Simulation summary

formula, symmetry, case, method, remark, result, experimental value
cubic Ba3MgO, "Pm-3m, no. 221", -, LAK, -, density of electronic states g(E) within roughly 0.4 eV on either side of the Fermi level 0.852 states/eV per atom, -
orthorhombic TiSi3C4, "Pmm2, no. 25", -, GFN1-xTB (tight binding), doubtful, electron effective mass m* 4.05 m0, -
tetragonal Mg8Cu2AlZn, "P422, no. 89", -, HISS, -, density of electronic states g(E) within roughly 0.4 eV on either side of the Fermi level 0.303 states/eV per atom; largest normal-mode wavenumber at the simulation cell's Brillouin-zone center 299.9 cm⁻¹, -
tetragonal HfSiO4, "I41/amd, no. 141", -, HSE06 hybrid DFT, without LO-TO splitting, highest Γ-point phonon frequency 1030 cm⁻¹, highest zone-centre phonon = 1018 cm⁻¹ (Raman spectroscopy)
rhombohedral ThCdNAs, "R-3m, no. 166", "uniaxial ε_[11-20] = +1.5%, ε⊥ = 0", DFT (PBEsol), -, lowest optical phonon frequency at Γ (imaginary shown as negative) 59.75 cm⁻¹, -
monoclinic HfSnSe2Te2, "C2/m, no. 12", -, optB86b-vdW, -, density of electronic states g(E) within roughly 0.4 eV on either side of the Fermi level 0.200 states/eV per atom, -
Y3BiO7, Cmcm, -, SevenNet-0 (machine-learned potential), -, formation energy from the elements -2.74 eV per atom, -
triclinic ordered GeS0.5Se1.5, "P-1, no. 2", -, rVV10, -, V/N 23.1 Å³/atom, -
orthorhombic Ba2CuO3, "Immm, no. 71", -, r2SCAN meta-GGA, -, d_max from Cu to its first coordination shell 2.059 Å, -
tetragonal Pb2Zn2BiSbF2, "P4mm, no. 99", -, DFT (PBEsol), without LO-TO splitting, highest Γ-point phonon frequency 206 cm⁻¹, -
tetragonal PdFeOTe, "P4/nmm, no. 129", "uniaxial ε_[110] = -1.5%, ε⊥ = 0", MACE-MPA-0 (machine-learned potential), doubtful: this method may have relaxed the cell to another structure than the given one; without LO-TO splitting, highest Γ-point phonon frequency 496 cm⁻¹, -
CaAl2Si2-type BaCd2As2, -, -, r²SCANh, -, computed min. direct gap 1.141 eV, "band gap = 0.73 eV (powder, photoluminescence)"
hexagonal WH, "P63/mmc, no. 194", biaxially strained by -3% in the (0001) plane, MACE-MPA-0 (machine-learned potential), -, V/N 8.7 Å³/atom, -
TiZnBi, I4/mmm, -, r²SCAN+SOC, -, formation energy from the elements -0.17 eV per atom, -
tetragonal ZrTaRu, "I4mm, no. 107", -, DFT (PBEsol), without LO-TO splitting, highest Γ-point phonon frequency 230 cm⁻¹, -
GaAl2P3, Imm2, -, r2SCAN meta-GGA, -, d_max from Al to its first coordination shell 2.368 Å, -
AgInC4N4, P-43m, at 3 GPa, r2SCAN meta-GGA, without LO-TO splitting, highest Γ-point phonon frequency 2319 cm⁻¹, -
monoclinic WAs2, "C2/m, no. 12", -, MS2, -, computed band-gap energy 0.00 eV, -
orthorhombic Ge2ZrTiO8, "Cmm2, no. 35", -, r2SCAN meta-GGA, -, V/N 10.5 Å³/atom, -
RbKAuAs, P21/m, -0.75% biaxial strain in the (010) plane, r2SCAN meta-GGA, doubtful, average electronic part of the relative permittivity 6.188; long-wavelength index of refraction (isotropic average) 2.488, -
tetragonal NaCdP, "P4/nmm, no. 129", -, DFT (PBEsol), -, computed band-gap energy 0.21 eV, -
monoclinic Si2GeC, "Cm, no. 8", -, HSE06 hybrid DFT, -, computed band-gap energy 1.49 eV, -
rhombohedral NbWTi2C4, "R3m, no. 160", -, r2SCAN meta-GGA, -, lowest optical phonon frequency at Γ (imaginary shown as negative) 92.58 cm⁻¹, -
tetragonal Na2HgSe2, "I4/mmm, no. 139", "+1.6% (001) biaxial strain, out-of-plane dimension fixed", r2SCAN meta-GGA, -, average electronic part of the relative permittivity 4.063; long-wavelength index of refraction (isotropic average) 2.016, -
monoclinic KSePS, "Cc, no. 9", -, AM05, doubtful, reciprocal of the direction-averaged inverse hole effective mass 1.852 m0, -
Sn2PbO6, Cm, -, DFT (PBEsol), -, electron effective mass m* 0.20 m0, -
orthorhombic Ca3In2Al, "Cmmm, no. 65", -, r²SCAN+rVV10, -, formation energy from the elements -0.45 eV per atom, -
Ta2WB6, R-3m, -, PET-OMat-S (machine-learned potential), -, Hill shear modulus 171.4 GPa; Hill Young's modulus EH 430.1 GPa; C11 564.8 GPa; C12 137.7 GPa; C13 215.1 GPa; C33 381.0 GPa, -
Ca3CoC4, C2/m, +0.5% biaxial strain in the (100) plane, HSE06 hybrid DFT, -, density of electronic states g(E) within roughly 0.2 eV on either side of the Fermi level 0.207 states/eV per atom, -
hexagonal LaAg2Al3, "P6/mmm, no. 191", in the unit cell of LaPd2Al3, DFT (PBEsol), -, lowest optical phonon frequency at Γ (imaginary shown as negative) 106.9 cm⁻¹, -
cubic NaSr2O6I, "Fm-3m, no. 225", -, r²SCANh+SOC, -, V/N 13.2 Å³/atom, -
trigonal HfSeTe, "P3m1, no. 156", at a pressure of 3 GPa, HSE06+D3(BJ), -, V/N 24.2 Å³/atom, -